[mBEEF] CuIn4Mg in I4/mcm, neutral copper on the indium site, 24-atom cell: density of states within about 0.4 eV of the Fermi level = 0.339 states/eV per atom
[r2SCAN+SOC] IrPt8 (0 0 1) in I4/mmm, 3.9 Å film: calculated band gap = 0.0 eV
[HSE06] Al3CoRu2 in P4/nmm, neutral aluminum on the ruthenium site (site 2 of 2), 24-atom cell: density of states within about 0.4 eV of the Fermi level = 0.185 states/eV per atom
[PET-OMAD-S (machine-learned potential)] Ba2Pt3Zn6 in P31m, neutral hydrogen in an interstitial position, 33-atom cell, from the pure elements: defect formation energy = -0.3 eV
[PBEsol] Co5Fe2Ni4Pt in P-1: density of states within about 0.4 eV of the Fermi level = 1.083 states/eV per atom, spin polarisation near the Fermi level = -51.59 %, largest spin moment on one atom = 2.636 μB, energy of mixing from FePt3Ni2 and FeCo3Ni2 in the P-1 structure = -2.745 meV/atom
[HSE03] Sc8Ta (0 0 1) in I4/mmm, 6.7 Å film: work function = 3.2 eV
[r²SCAN] Ni3V2 (1 1 0) in Cmcm, 8.3 Å film: mean distance to the nearest neighbour = 2.364 Å, distance between the film's outermost nuclei = 7.255 Å, shortest distance between two atoms = 2.316 Å
[r²SCAN] ordered ZrSb0.5P0.5 (11-20) in P63/mmc, 5.7 Å film: surface energy = 1.5 J/m2
[HSE06] tetragonal strontium titanium oxide, bromine substitutional on oxygen (6-fold site), 1 in 24: calculated widest gap near the Fermi level = 3.098 eV, calculated gap between filled and empty levels = 0.000 eV; vs measured: undoped SrTiO3 (perovskite, I4/mcm): band gap = 3.26 eV (single crystal, 3 K, optical absorption)
[r²SCAN] GaSe2Y in R3m: bulk modulus = 39 GPa
[HSE06] Bi2Cs2Pd in C2/c, potassium substitutional on cesium (18-fold site), 1 in 12: substitution energy = 0.3 eV
[HSE06] BaO6OsPb in P312, neutral interstitial barium, 27-atom cell: calculated widest gap near the Fermi level = 0.952 eV, calculated gap between filled and empty levels = 0.952 eV, net spin moment of the cell = 2 μB, largest spin moment on one atom = 0.549 μB
[HSE06] Bi4MgO8 in P-1: calculated widest gap near the Fermi level = 1.712 eV, calculated gap between filled and empty levels = 1.712 eV
[PBEsol] Y3Co2Sn3 in C2/m, (010) surface, 4.3 Å film: surface energy = 1.5 J/m2
[r²SCAN] Pb4SeSnTe4 in I4mm: energy of formation = -0.5 eV/atom
[LDA] potassium calcium bromide (10-11) in R-3, 12.5 Å film: ionization energy = 6.3 eV
[MGGAC] BeHg3S4 in P-43m: mean electron mass = 0.17 m_e
[MGGAC] HfN2Sc2 in R-3m, neutral vacant nitrogen site, 35-atom cell: density of states within about 0.4 eV of the Fermi level = 0.550 states/eV per atom
[LDA] Co5Cu4Ni in P3m1 (remark: doubtful: it includes the strain energy of another functional's geometry): energy of formation = 0.1 eV/atom
[r²SCAN] Al2CoFe in P4/mmm, rhodium substitutional on cobalt, 1 in 8 (remark: doubtful): density of states within about 0.4 eV of the Fermi level = 0.499 states/eV per atom, spin polarisation near the Fermi level = -50.07 %, net spin moment of the cell = 6.826 μB, largest spin moment on one atom = 1.790 μB
[mTASK] ordered Rb0.5K1.5AuP in Pm, neutral vacant phosphorus site (site 1 of 2), 32-atom cell: net spin moment of the cell = 1 μB, largest spin moment on one atom = 0.015 μB
[LDA] ordered Ga0.5Al0.5P0.25As0.75 in Amm2, neutral vacant arsenic site (site 1 of 2), 32-atom cell, from the pure elements (remark: doubtful: it includes the strain energy of another functional's geometry): defect formation energy = 3.5 eV
[PBEsol] Ca2Pd4SnSi3 in P-4m2, Ga substituting for Si (5-fold site), 1 in 12: density of states within about 0.4 eV of the Fermi level = 0.474 states/eV per atom
[r²SCAN] AgAu3Sc2 (1 1 0) in P4mm, 9.9 Å film: density of states within about 0.2 eV of the Fermi level = 0.540 states/eV per atom
[PBEsol] CuSb2Yb (1 0 1) in P4/nmm, 11.7 Å film: surface energy = 0.8 J/m2
[TM] HfSeTa in P4/nmm: density of states within about 0.4 eV of the Fermi level = 0.566 states/eV per atom
[r2SCAN+SOC] Sc3HfCu2 in P4/mmm, (110) surface, 4.5 Å film: density of states within about 0.2 eV of the Fermi level = 1.093 states/eV per atom
[MS-B86bl] copper antimony disulfide in C2/c: density of states within about 0.2 eV of the Fermi level = 0.197 states/eV per atom
[r2SCAN+SOC] Ag4Al3 (1 0 0) in Immm, 7.6 Å film: calculated band gap = 0.0 eV
[r²SCAN] AsGa2N in R3m (remark: doubtful): density of states within about 0.4 eV of the Fermi level = 0.094 states/eV per atom
[MACE-MPA-0 (machine-learned potential)] NbSnY (1 0 0) in P4/nmm, 8.3 Å film: surface energy = 1.3 J/m2
[GAM] Al5N4P in I-4m2, neutral interstitial nitrogen, 50-atom cell, from the pure elements (remark: doubtful: it includes the strain energy of another functional's geometry): defect formation energy = 0.3 eV